Simulation summary

Calculations on Pd6GeSi2 (P-6) with PET-OMAD-S (machine-learned potential) yield a volume per atom of 14.2 Å³ per atom.

Calculations on alpha-cristobalite silica with DFT (PBEsol) yield a density ρ of 2.224 g cm⁻³, a mean distance to the closest neighbouring atom of 1.620 Å, a unit-cell parameter a of 5.049 Å, a c-axis length of 7.040 Å and a minimum pair distance r_min around Si sites of 1.620 Å. Experimentally, it has a density of 2.3 g/cm³ (low cristobalite, 296 K) and a = 4.973, c = 6.927 Å (low cristobalite, from used silica brick, X-ray diffraction).

Calculations on tetragonal Fe2Co (I4/mmm) with DFT (r2SCAN) (remark: not the ground state) yield a total magnetic moment per atom of 2.33 Bohr magnetons per atom.

Calculations on B20 ruthenium monosilicide with DFT (r2SCAN) yield a theoretical bandgap energy of 0.29 eV. Measurements on it find a band gap of 0.31 eV (activated resistivity).

Calculations on a sheet of WSSe (-1.5% biaxial strain in its plane) with DFT (PBEsol) yield a mean distance to the closest neighbouring atom of 2.434 Å, a thickness between the outermost atoms of 3.280 Å, a shortest W–neighbor distance in the first coordination shell of 2.395 Å and a distance from tungsten to the furthest atom in its first coordination sphere of 2.512 Å.

With DFT (PBEsol), we obtain for orthorhombic Sr2SnS4 (Ama2) a unit-cell parameter a of 9.946 Å, a b-axis length of 10.25 Å, a c-axis length of 7.209 Å, a density ρ of 3.817 g cm⁻³, a mean distance to the closest neighbouring atom of 2.541 Å and a shortest S–neighbor distance in the first coordination shell of 2.396 Å. Experimentally, it has a = 9.977, b = 10.311, c = 7.243 Å (powder X-ray diffraction, on the paper's own axes). Experimentally, Sr2SnS4 (orthorhombic) has a density of 3.76 g/cm³ (calculated from X-ray cell).

Calculations on platinum (at 15 GPa) with GFN1-xTB (tight binding) yield a volume per atom of 16.2 Å³ per atom. Measurements on Pt (Fm-3m) at ambient pressure find a volume of 15.08 Å³/atom (diffraction).

With DFT (PBE), we obtain for B1 rubidium bromide a static k value of 5.7. As measured, RbBr (Fm-3m) has a static permittivity of 4.9 (NaCl structure, 298 K).

Calculations on monoclinic Cd3Ga2SiO8 (Cm) with WC yield a me* of 0.19 mₑ.

With DFT (r2SCAN), we obtain for a sheet of Sn2ZrPtS4Se4 (+0.75% uniaxial strain in its plane, at right angles to a shortest lattice vector) an ionisation energy of 6.26 eV.

Calculations on VMoN2 (Pmm2) with DFT (PBEsol) yield a density of electronic states g(E) within roughly 0.2 eV on either side of the Fermi level of 0.459 states/eV per atom.

With DFT (r2SCAN), we obtain for manganese titanate-II (-1.5% biaxial strain in the (0001) plane) a maximum atom-resolved spin moment of 4.399 Bohr magnetons, an energy difference ΔE with respect to the unstrained lattice of 5.592 meV per atom and an average in-plane stress (σxx + σyy)/2 (tensile > 0) of -5.502 GPa. As measured, unstrained MnTiO3 (R3c) has an ordered moment of 3.9 μB (for Mn, 2 K, neutron diffraction).